DFT results

Task: estimate the DSH result for Zn<sub>3</sub>Se<sub>2</sub>S (Cmc2<sub>1</sub>).
Answer: calculated band gap 3.25 eV

Task: estimate the r2SCAN+D3(BJ) result for AlCdCl<sub>4</sub> (P-1).
Answer: lattice constant a 6.419 Å, b 6.452 Å, lattice parameter c 9.303 Å, calculated density 2.871 g/cm3, average nearest-neighbor distance ⟨d<sub>NN</sub>⟩ 2.219 Å and average distance from Cd to its 4 nearest neighbors 2.674 Å
In the lab, it shows b = 6.555 Å (single crystal, single-crystal structure determination, on the paper's own axes).